{"compound": "LiCaAlP2", "space_group": "Pmmm", "system": "biaxially strained by -1.5% in the (001) plane", "method": "PET-MAD-S 1.6 (machine-learned potential)", "cell volume per atom [Å³ per atom]": 23.4}
{"compound": "MnCoNi6", "space_group": "Pmm2", "system": "ε_[010] = +1%, uniaxial", "method": "MACE-MPA-0 (machine-learned potential)", "cell volume per atom [Å³ per atom]": 11.2}
{"compound": "D022 TaNi3", "system": "6 GPa", "method": "DFT-PBEsol", "cell volume per atom [Å³ per atom]": 11.7, "measured": "TaNi3 (I4/mmm) at ambient pressure: volume = 12.26 Å³/atom (diffraction)"}
{"compound": "Pd8Pb3Si", "space_group": "P-6m2", "method": "DFT (r2SCAN)", "cell volume per atom [Å³ per atom]": 17.3}
{"compound": "ZrSiO4 (zirconium orthosilicate)", "space_group": "P-4m2", "method": "DFT-PBEsol", "cell volume per atom [Å³ per atom]": 10.0, "measured": "ZrSiO4 (I41/amd): volume = 10.88 Å³/atom (diffraction)"}
{"compound": "Ta7Mn6B2C6", "space_group": "P6/m", "method": "DFT-PBE", "cell volume per atom [Å³ per atom]": 11.3}
{"compound": "Ta3W3N4", "space_group": "P4mm", "system": "ε_[001] = +2.25%, uniaxial", "method": "PET-OMat-S (machine-learned potential)", "cell volume per atom [Å³ per atom]": 12.0}
{"compound": "K2NiF4-type strontium orthostannate", "space_group": "I4/mmm", "system": "biaxially strained by -1.2% in the (100) plane", "method": "DFT-PBE", "cell volume per atom [Å³ per atom]": 15.4}
{"compound": "LaYO3", "space_group": "P-3m1", "system": "+0.8% biaxial strain in the (0001) plane", "method": "DFT (LDA)", "cell volume per atom [Å³ per atom]": 14.3}
{"compound": "Cu (copper)", "space_group": "Fm-3m", "system": "ε_[111] = +2%, uniaxial", "method": "DFT (r2SCAN)", "cell volume per atom [Å³ per atom]": 11.6, "measured": "unstrained Cu (Fm-3m): volume = 11.81 Å³/atom (diffraction)"}
{"compound": "fcc cobalt", "method": "DFT-PBEsol", "cell volume per atom [Å³ per atom]": 10.4, "measured": "volume = 11.13 Å³/atom (diffraction)"}
{"compound": "Pb6OTe5", "space_group": "C2/m", "system": "biaxially strained by -2.4% in the (001) plane", "method": "DFT-PBE", "cell volume per atom [Å³ per atom]": 32.0}